DFT results

- Br₂Ca₂Se (P3̄m1, #164): HSE06+D3 theoretical band gap Eg 4.2 eV
- AlCDyO (R3̄m, #166): hybrid DFT (HSE06) (remark: 4f levels left out) theoretical band gap Eg 1.2 eV
- Li2ZnSnSe4 (Pc): hybrid DFT (HSE06) theoretical band gap Eg 2.6 eV; vs experiment: band gap 1.87 eV (monoclinic)
- ordered HgSe₀.₂₅S₀.₇₅ (R3m, #160): hybrid DFT (HSE06) theoretical band gap Eg 0.0 eV
- LaO₃ (Cmcm, #63): DFT (r2SCAN) theoretical band gap Eg 0.8 eV
- Lu2ZrO5 (Cmcm): hybrid DFT (HSE06) theoretical band gap Eg 5.8 eV
- In₅LiS₈ (F4̄3m, #216): hybrid DFT (HSE06) theoretical band gap Eg 1.6 eV
- ZnSiN2 (I-42d): hybrid DFT (HSE06) theoretical band gap Eg 4.6 eV
- ZrP2Se6 (R3): hybrid DFT (HSE06) theoretical band gap Eg 2.3 eV
- SrNi₂(PO₄)₂·2H₂O (C2/m, #12): r2SCAN+U theoretical band gap Eg 4.2 eV
- Ag₃PS₄ (Pmn2₁, #31): DD-r2SCANH with spin-orbit coupling theoretical band gap Eg 2.5 eV; vs experiment: band gap 2.43 eV (powder, diffuse reflectance)
- In2MoO6 (P42/mnm): DD-RSH-CAM with spin-orbit coupling theoretical band gap Eg 3.1 eV
- GaAlSb2 (R3m): HSE06+D3 theoretical band gap Eg 1.2 eV
- O₈Ta₃ (Pmc2₁, #26): hybrid DFT (HSE06) theoretical band gap Eg 0.0 eV
- inverse spinel Fe₂NiO₄ (Imma, #74): hybrid DFT (HSE06) theoretical band gap Eg 2.5 eV
- Cu₂O₃Sn (Cmc2₁, #36): DFT (r2SCAN) theoretical band gap Eg 0.0 eV